rVV10 run on TiZrVTe6 (Cm) finished: density of states within about 0.2 eV of the Fermi level = 0.620 states/eV per atom, spin polarisation near the Fermi level = 58.64 %, largest spin moment on one atom = 1.585 μB
r2SCAN run on CaPt2GaSi (P4/nmm) finished: lattice constant a = 4.184 Å, lattice constant c = 10.29 Å, density = 9.736 g/cm³, mean distance to the nearest neighbour = 2.582 Å
mBEEF run on Ag5SbO4Se (P4/nmm) finished: volume = 18.2 Å³ per atom
HSE06 run on hcp Cu, +3% biaxial strain in the (0001) plane finished: density of states within about 0.2 eV of the Fermi level = 0.232 states/eV per atom, mean Fermi velocity = 13.92 10⁵ m/s, energy relative to the unstrained cell = 11.15 meV/atom, mean in-plane stress, positive in tension = 6.485 GPa
PBEsol run on Be5Fe (F-43m), spins ferromagnetic finished: net magnetic moment = 0.23 μB per atom
PBEsol run on ZrTiFe2Ir2Ga2 (P-4m2) finished: volume = 13.8 Å³ per atom
r2SCAN run on TbYIn2Al4 (P4/mmm) finished: lowest optical phonon at the zone centre (negative if imaginary) = 86.18 cm⁻¹
SevenNet-0 (machine-learned potential) run on corundum-type Mg4Ta2O9 (P-3c1), +2% biaxial strain in the (11-20) plane finished: volume = 11.4 Å³ per atom [measured: unstrained Mg4Ta2O9 (P-3c1): volume 10.82 Å³/atom (diffraction)]
PET-OMat-S (machine-learned potential) run on InGa3As2P2 (Pmm2) finished: formation energy = -0.32 eV per atom
PET-OMat-S (machine-learned potential) run on Ba2RuFeO6 (I4/mmm) finished: volume = 13.3 Å³ per atom
TPSS run on Sr2TiPtO6 (I4/m) finished: calculated smallest direct gap = 1.330 eV
r2SCAN run on SrCaCu4O6 (Pmm2) finished: density of states within about 0.4 eV of the Fermi level = 0.291 states/eV per atom
AM05 run on Au2AgSn4 (R-3m), at 1.5 GPa finished: calculated band gap = 0.00 eV
EAM (force field) run on Pd3Co (P63/mmc) finished: volume = 14.0 Å³ per atom
rev-vdW-DF2 run on PS3F (Pc), +2.4% biaxial strain in the (100) plane finished: volume = 23.3 Å³ per atom
r2SCAN run on Pb3Be3S2Se4 (Cm), -0.75% uniaxial strain along [010] finished: calculated band gap = 1.25 eV
HSE06 run on Na3SbF6 (R3) finished: density = 3.455 g/cm³, mean distance to the nearest neighbour = 2.184 Å, lattice constant a = 5.963 Å, lattice constant c = 14.27 Å, mean distance from the Na site to its 6 nearest neighbours = 2.350 Å
r2SCAN+D3(BJ) run on SnF3Br (Pmmn) finished: volume = 19.4 Å³ per atom
mBEEF run on UIn3 (Pm-3m) finished: net magnetic moment = 0.00 μB per atom
SevenNet-l3i5 (machine-learned potential) run on MnCu14Ge (P4/mmm) (remark: without LO-TO splitting) finished: highest zone-center phonon frequency = 259 cm⁻¹
r2SCAN+D3(BJ) run on GeH4 (C2/c), at 2 GPa finished: volume = 10.4 Å³ per atom
r2SCAN run on ZnMoO4 (C2/c) (remark: doubtful: it includes the strain energy of another functional's geometry) finished: formation energy = -1.95 eV per atom [measured: ZnMoO4 (P-1): formation enthalpy -1139.7 kJ/mol]
SevenNet-0 (machine-learned potential) run on Tb2O3 (P-3m1), -1% biaxial strain in the (0001) plane finished: volume = 13.9 Å³ per atom [measured: unstrained Tb2O3 (C2/m): volume 14.19 Å³/atom (diffraction)]
r2SCAN+rVV10 run on Sr2Pt3AuSn4 (P-4m2) (remark: doubtful) finished: density of states within about 0.2 eV of the Fermi level = 0.384 states/eV per atom
PBEsol+DMFT run on Mn3N (P6322) finished: largest lasting moment of a d shell in the paramagnet = 3.134 μB, largest instantaneous moment of a d shell = 3.419 μB
PBEsol run on cubic SrVO3 (Pm-3m), +0.5% uniaxial strain along [110] finished: density = 5.562 g/cm³, mean distance to the nearest neighbour = 2.066 Å, shortest distance from O to its first shell of neighbours = 1.905 Å, longest distance from O to its first shell of neighbours = 1.912 Å, mean transverse strain = -0.132 %
PET-OMat-S (machine-learned potential) run on D022 Mn3Ga (I4/mmm), at 4 GPa finished: volume = 12.1 Å³ per atom
r2SCAN run on dry ice (CO2) (remark: doubtful: it includes the strain energy of another functional's geometry) finished: formation energy = -1.36 eV per atom
PET-OMat-S (machine-learned potential) run on TaMo2CN2 (P3m1) finished: shear modulus (Hill average) = 188.3 GPa, Young's modulus (Hill average) = 476.2 GPa, elastic constant C11 = 582.5 GPa, elastic constant C12 = 199.6 GPa, elastic constant C13 = 194.5 GPa, elastic constant C33 = 702.5 GPa
HSE06 run on ScPt6Cd (P4/mmm), on the lattice of ScPt6Zn finished: calculated band gap = 0.00 eV
r2SCAN run on Cs4KCuO2Te (P4/mmm) finished: density = 4.042 g/cm³, mean distance to the nearest neighbour = 2.674 Å, lattice constant a = 6.043 Å, lattice constant c = 8.931 Å, mean distance from the Te site to its 12 nearest neighbours = 4.008 Å
HSE06+D3 run on NOBrF4 (I4cm), at 1 GPa (remark: doubtful: two programs disagree under rev-vdW-DF2) finished: hole mass (harmonic mean over directions) = 7.966 m_e